Simulation summary

[PBEsol+D3] ordered LiBa0.5Sr0.25Ca0.25Bi (space group C2/m, no. 12): calculated E_g^dir = 0.595 eV
[hybrid DFT (HSE06)] Ga4CaO7 (space group C2/c, no. 15), uniaxial [010] strain of +1%: calculated E_g^dir = 4.404 eV
[evGW0@r2SCAN] Sn4MgSr3Ba4 (space group Pm, no. 6): calculated E_g^dir = 0.343 eV
[hybrid DFT (HSE06)] Cd2BaRb2S4 (space group C2/m, no. 12), cell parameters taken from Cs2BaCd2S4: calculated E_g^dir = 2.716 eV
[hybrid DFT (HSE06)] SnSeO (space group P31, no. 144): calculated E_g^dir = 2.353 eV, harmonic average of the effective mass of holes over crystal directions = 1.278 m₀
[HSE06+D3(BJ)] Sc2GeCl2 (space group R-3m, no. 166), cell parameters taken from Y2GeCl2: calculated E_g^dir = 1.659 eV
[hybrid DFT (HSE06)] ordered Ag2Si0.5Ge0.5S3 (space group Cm, no. 8), external pressure of 2 GPa: calculated E_g^dir = 2.339 eV
[hybrid DFT (HSE06)] Li2CuAsS4 (space group Pc): calculated E_g^dir = 2.629 eV
[hybrid DFT (HSE06)] ThOF2 (space group Pmmn, no. 59): calculated E_g^dir = 6.510 eV, harmonic average of the effective mass of holes over crystal directions = 0.983 m₀
[DD-RSH-CAM] Ag3Rb2CsAs2 (space group R-3m, no. 166), (0001) biaxial strain, ε_∥ = -4.5%, ε_⊥ = 0: calculated E_g^dir = 2.041 eV
[mBJ] rhodochrosite (MnCO3), uniaxial [0001] strain of +1%: calculated E_g^dir = 4.605 eV
[DFT (r2SCAN)] ordered In0.6Ga0.4P0.4As0.6 (space group Cm, no. 8): calculated E_g^dir = 0.633 eV
[DFT (LDA)] monoclinic CBr4, external pressure of 2 GPa: calculated E_g^dir = 2.494 eV
[optPBE-vdW] Pb2CdZnSe4 (space group P3m1): calculated E_g^dir = 1.416 eV
[DFT (PBEsol)] Al6GaSb4As3 (space group R3m, no. 160), +3% (0001) biaxial strain (remark: doubtful: the gap is so narrow that the bands may be crossed or inverted): calculated E_g^dir = 0.124 eV
[HSE06+D3(BJ)] C4H5N3O5 (space group P-1, no. 2): calculated E_g^dir = 3.707 eV
[HSE06+D3(BJ)] SbGaSe2Te (space group Cm, no. 8): calculated E_g^dir = 0.729 eV
[DFT (r2SCAN)] Ba2BiNbO6 (space group I4/m): calculated E_g^dir = 2.553 eV [experiment: Ba2BiNbO6 (double perovskite, R-3): smallest direct gap = 3.24 eV (film, UV-vis transmission and reflection)]
[MS0] Nb2Ca2O7 (space group C2/m, no. 12), +2% (001) biaxial strain: calculated E_g^dir = 4.664 eV
[HSE06+D3(BJ)] C8H12O4 (space group P-1, no. 2): calculated E_g^dir = 5.140 eV
[DFT (LDA)] CsTaAs2O8 (space group C2/m), -1% biaxial strain in the (010) plane: calculated E_g^dir = 3.111 eV
[DFT (PBEsol)] Cd3HgZn4Te8 (space group R3m): calculated E_g^dir = 0.334 eV
[GW (G0W0 from PBEsol)] S (space group P21/c): calculated E_g^dir = 3.532 eV
[B3PW91] TiMg8Si3O16 (space group Pm, no. 6): calculated E_g^dir = 6.746 eV
[DFT (LDA)] C10H7N3 (space group P-1, no. 2), +2.4% (010) biaxial strain: calculated E_g^dir = 2.194 eV
[GW (G0W0 from r2SCAN)] C2Cl16Si6 (space group P-1, no. 2), external pressure of 3 GPa: calculated E_g^dir = 7.144 eV
[DFT (PBEsol)] VLiSe2 (space group R3m, no. 160), +1.5% (0001) biaxial strain: calculated E_g^dir = 0.724 eV
[PBE0] Cs3AsF6 (space group Fm-3m, no. 225): calculated E_g^dir = 6.426 eV
[HISS] ScTlF6 (space group R-3, no. 148): calculated E_g^dir = 7.845 eV
[DFT (r2SCAN)] ordered Si0.5Ge0.5 (space group P-6m2, no. 187): calculated E_g^dir = 0.829 eV
[DFT (PBEsol)] Al2Ga2BAs5 (space group R3m, no. 160) (remark: doubtful: the gap is so narrow that the bands may be crossed or inverted): calculated E_g^dir = 0.125 eV
[rVV10] C11H15CuCl2N2O2 (space group P1, no. 1) (remark: doubtful: the cell isn't fully relaxed): calculated E_g^dir = 0.521 eV